- Sn2Ge3S2Se3 in R3m: DFT (LDA) (remark: doubtful: it relaxed to a cell whose proportions differ from the given one's by over 8%) V/N 22 Å3/atom
- ordered In0.2Ga0.2Al0.6N in R3m: DFT-PBEsol V/N 12 Å3/atom
- Cd3BiClI2 in Pm: MACE-MPA-0 (machine-learned potential) (remark: doubtful: it relaxed to a cell whose proportions differ from the given one's by over 8%) V/N 42 Å3/atom
- CuCaP in P6_3/mmc: DFT-PBEsol V/N 18 Å3/atom
- ordered GaSb0.5As0.5 in Cm: DFT-PBEsol V/N 26 Å3/atom
- Sn2YCa in Amm2: PET-OMAD-S (machine-learned potential) V/N 28 Å3/atom
- AlZn3Sr in I4mm: DFT-PBEsol V/N 20 Å3/atom
- B4PAsSb2 in I-42m, (001) in-plane biaxial strain of +3%: SevenNet-l3i5 (machine-learned potential) V/N 16 Å3/atom
- Au5PtCr2 in I4/mmm: DFT-PBEsol V/N 16 Å3/atom
- CdPb5S5Se in P3m1: DFT-PBEsol V/N 25 Å3/atom
- 8H-carborundum in P6_3mc, (0001) in-plane biaxial strain of +0.5%: GFN1-xTB (tight binding) V/N 11 Å3/atom [expt.: unstrained SiC (8-layer polytype, P63mc): volume = 10.34 Å³/atom (diffraction)]
- NiCu2Pt6Co3 in C2/m: hybrid DFT (HSE06) V/N 14 Å3/atom
- Hf4Mg2CN in P-3m1: DFT (r2SCAN) V/N 18 Å3/atom
- AlIr2MnY in I-4m2: r2SCAN+rVV10 (remark: not the ground state) V/N 18 Å3/atom
- BaMg2AgSi in I4mm: WC V/N 25 Å3/atom
- ScY4 in I4/m: DFT-PBEsol V/N 29 Å3/atom